[rigid-ion Morse (force field)] orthorhombic Mg3ZnO4 (No. 65), +2% biaxial strain in the (001) plane: strain energy Es = 7.893 meV atom⁻¹, average in-plane normal stress (+ tensile, − compressive) = 6.537 GPa
[r2SCAN] CuAu-I ordered InGaAs2 (No. 115), +1% uniaxial strain along [001]: calculated minimum direct band gap = 0.244 eV; vs lab value: unstrained Ga0.5In0.5As (alloy, F-43m): band gap = 0.75 eV
[rVV10] Cu2SnBr6 (R-3), at 8 GPa (remark: without LO-TO splitting): highest-frequency Γ mode without LO–TO splitting = 208 1/cm
[HSEsol] tetragonal AgBr (No. 136): calculated band-gap energy = 2.2 eV; vs lab value: AgBr (Fm-3m): band gap = 2.5 eV (powder, UV-vis diffuse reflectance)
[r2SCAN+D3(BJ)] NbTi2Se6 (R-3) (remark: without LO-TO splitting): highest-frequency Γ mode without LO–TO splitting = 315 1/cm
[LDA] cubic MgSiF6 (No. 225): effective mass of electrons = 0.57 m_e
[r2SCAN+SOC] InGa3AlSb5 (R3m), -2% biaxial strain in the (0001) plane: volume = 29 Å³/atom
[HSE06] monoclinic LiSnBr3 (No. 11), +3.38% shear strain between [100] and [010]: calculated band-gap energy = 3.3 eV
[r2SCAN] monoclinic PbMg2CdZn2Se6 (No. 8): calculated band-gap energy = 1.8 eV
[r2SCAN+rVV10] Fe3Se (Cmcm): mean density of states in a window of roughly ±0.2 eV centred on EF = 0.509 states/eV per atom, spin polarisation near the Fermi level = -33.86 %, maximum site-projected spin moment = 2.997 μ_B
[LDA] orthorhombic ZrNbAl2Ga2 (No. 44): mean density of states in a window of roughly ±0.4 eV centred on EF = 0.364 states/eV per atom, mixing enthalpy with respect to F-43m ZrNbAl4 and F-43m ZrNbGa4 = -37.63 meV atom⁻¹
[r2SCAN] cubic Rb2PdAgF6 (No. 225): E_form = -2.1 eV/atom
[PBEsol] AgCuZnSiTe4 (I-4): calculated band-gap energy = 0.4 eV
[r2SCAN] orthorhombic Li3PSe4 (No. 31), at 1.5 GPa: longest center-to-vertex distance in the P coordination polyhedron = 2.207 angstrom, relative change in volume ΔV/V0 = -4.754 %
[SCAN+rVV10] hexagonal TiNiSi (No. 189): mean density of states in a window of roughly ±0.2 eV centred on EF = 0.569 states/eV per atom
[r2SCAN] NaCl-type MgSe, +4.5% biaxial strain in the (110) plane: volume = 22 Å³/atom